First-principles data

Tl2InSbS4 in I-42m | PET-MAD-S 1.6 (machine-learned potential) (remark: doubtful: the cell and its end members may not have kept one structure) | energy of mixing from Tl3SbS4 and In3SbS4 in the I-43m structure: -1.788 meV/atom
PdNiSi in P3m1, (11-20) surface, 4.0 Å film | PBEsol | density of states within about 0.2 eV of the Fermi level: 0.856 states/eV per atom
HfTiO4 in P21, neutral oxygen-site vacancy (site 4 of 4), 24-atom cell | PBEsol | mean outward shift of the defect site's first shell of neighbours: 0.025 Å | largest shift of a host atom: 0.155 Å
wurtzite MgTe in P63mc, (10-10) surface, 4.0 Å film | PBE | ionization potential: 5.81 eV
Ti12BCSi4 in P-62m | PBEsol (remark: doubtful: it includes the strain energy of another functional's geometry) | energy of mixing from Ti6BSi2 and Ti6CSi2 in the P-62m structure: -3.172 meV/atom
Ta3Ag in Pm-3n, neutral Ta-on-Ag antisite, 32-atom cell | PBEsol | density of states within about 0.4 eV of the Fermi level: 0.998 states/eV per atom
NbP in I41md, (110) surface, 8.2 Å film | PBE | work function: 3.78 eV
Cu2Sb-type MnAlGe in P4/nmm, neutral aluminum-site vacancy, 24-atom cell | PBEsol | density of states within about 0.4 eV of the Fermi level: 0.461 states/eV per atom | spin polarisation near the Fermi level: -17.19 % | net spin moment of the cell: 14.78 μB | largest spin moment on one atom: 1.911 μB
Cs2MgCdBr6 in P-3m1 | PET-OMat-S (machine-learned potential) | volume: 36.4 Å³ per atom
ZrTiSeS5 in Pm | r²SCAN | calculated band gap: 0.74 eV
AgAu, (101) slab, about 10 Å thick ({111} on the underlying cubic axes), with Fe for the outermost Ag | PBE | work function: 4.77 eV
ScCuS2 in P3m1, (11-20) surface, 3.8 Å film | HSE06 | calculated smallest direct gap: 2.805 eV [experiment: bulk ScCuS2 (P3m1): smallest direct gap 2.3 eV (optical absorption)]